When orthorhombic MgCdZn2O4 (magnesium cadmium zinc oxide) (space group Ima2) is calculated with PBEsol, the cell volume per atom is 13.5 Å^3/atom.

We ran MACE-MPA-0 (machine-learned potential) on K2PdO2 (space group Immm) and found that its cell volume per atom is 18.1 Å^3/atom.

We ran PBE on monoclinic Pt3NiGeSi3 (space group Pm) and found that its cell volume per atom is 15.0 Å^3/atom.

When α-CsPbBr3 (-2% isotropic strain within the (111) plane) is calculated with PBE, the cell volume per atom is 42.7 Å^3/atom. Measurements on unstrained CsPbBr3 (Pm-3m) find a volume of 40.45 Å³/atom (diffraction).

When orthorhombic Ga3PAs2 (space group Imm2) is calculated with PW91, the cell volume per atom is 23.0 Å^3/atom.

We ran PBE on CaLaTi2O6 (space group Fm-3m) (at 6 GPa) and found that its cell volume per atom is 11.7 Å^3/atom.

When monoclinic Au-Ag-Sn compound AuAgSn3 (space group C2) (under uniaxial strain of +3% in the [100] direction) is calculated with r2SCAN, the cell volume per atom is 23.8 Å^3/atom.

When orthorhombic ScPb2NbO6 (scandium lead niobium oxide) (space group Amm2) (-1.5% isotropic strain within the (001) plane) is calculated with PBEsol, the cell volume per atom is 13.5 Å^3/atom.

We ran PBE on TeMoO6 (space group P4/mmm) (at 20 GPa) and found that its cell volume per atom is 12.6 Å^3/atom.

We ran CHGNet 0.3.0+D3(BJ) (machine-learned potential) on KLiBi2O6 (space group R32) and found that its cell volume per atom is 13.8 Å^3/atom.

We ran rigid-ion Morse (force field) on monoclinic GeSi3O8 (space group C2) (-1.5% isotropic strain within the (001) plane) and found that its cell volume per atom is 14.0 Å^3/atom.

When tetragonal ZrO2 is calculated with PBE, the cell volume per atom is 11.6 Å^3/atom. Experiment gives ZrO2 (P42/nmc) a volume of 11.16 Å³/atom (diffraction).

When delta-HfN is calculated with PBE, the cell volume per atom is 11.6 Å^3/atom. Experimentally, HfN (Fm-3m) has a volume of 11.53 Å³/atom (diffraction).

We ran PBEsol+D3(BJ) on orthorhombic Sn2CTe6 (space group C222) (under an applied pressure of 1 GPa) (remark: doubtful: it relaxed to a cell whose proportions differ from the given one's by over 8%) and found that its cell volume per atom is 39.0 Å^3/atom.

We ran MACE-MPA-0 (machine-learned potential) on orthorhombic HfTiSi2 (hafnium titanium silicide) (space group Pmc21) and found that its cell volume per atom is 16.0 Å^3/atom.

When trigonal CsLiSO (space group P3m1) is calculated with PBE, the cell volume per atom is 26.2 Å^3/atom.